Calculated properties

Task: estimate the PBE result for rhombohedral Sr₂NCl in No. 166 (-4.5% (0001) biaxial strain).
Answer: a-axis lattice constant 3.739 angstrom, c lattice constant 21.88 angstrom, density 4.226 g/cm^3, average nearest-neighbor distance 2.706 angstrom, minimum distance from N to its nearest neighbors 2.566 angstrom and longest N–neighbour distance in the first coordination sphere 2.566 angstrom
In experiments on unstrained Sr2NCl (R-3m), a = 3.889, c = 20.898 Å (diffraction).

Q: What does HSE06 give for tetragonal La₂TiGaO₆ in No. 123 (at 20 GPa)?
A: The total magnetic moment per atom is 0.09 μB/atom.

Q: What does GFN1-xTB (tight binding) give for tetragonal Al₄PAs₃ in No. 121?
A: The lowest q = 0 optical phonon frequency ν_opt (minus sign if imaginary) is 67.46 cm^-1.

Task: estimate the vdW-DF-cx result for tetragonal Co₃Ir in No. 123.
Answer: average DOS within approximately ±0.2 eV of the Fermi level 1.394 states/eV per atom, average band velocity magnitude at E_F 2.940 10⁵ m/s, spin polarization P close to the Fermi level -15.18 % and maximum site-projected spin moment 1.586 μB

Q: What does PBE give for hexagonal NaLiBa₂Sb₂ in No. 189 (keeping the NaLiBa₂Bi₂ lattice)?
A: The calculated minimum direct energy gap is 0.792 eV.

Task: estimate the HSE06 result for tetragonal ScInN₂ in No. 123 (+1.2% uniaxial deformation along [110]).
Answer: calculated minimum direct energy gap 1.778 eV

Q: What does r2SCAN give for tetragonal HfZrO₄ in No. 115 (remark: doubtful: it includes the strain energy of another functional's geometry)?
A: The formation enthalpy is -3.83 eV atom⁻¹.

Task: estimate the PBE result for a two-dimensional crystal of WMo₂Re₂S₁₀ (strained +1.2% along both in-plane axes).
Answer: electron affinity 4.38 eV

Task: estimate the PBE result for Ga6P3As2Sb in P3m1.
Answer: a-axis lattice constant 4.020 angstrom, c lattice constant 19.93 angstrom, density 4.662 g/cm^3 and average nearest-neighbor distance 2.435 angstrom

Task: estimate the PBEsol result for cubic SrRh₂ in No. 227 (remark: without LO-TO splitting).
Answer: highest-frequency Γ mode without LO–TO splitting 226 cm^-1

Q: What does PBEsol give for rhombohedral ScInO₃ in No. 155?
A: The m_e* is 0.34 m_e.

Task: estimate the PBEsol result for rhombohedral Hf₂Zr₃C₅ in No. 166 (-1.5% uniaxial deformation along [11̄00]).
Answer: volume per atom 12.4 Å^3/atom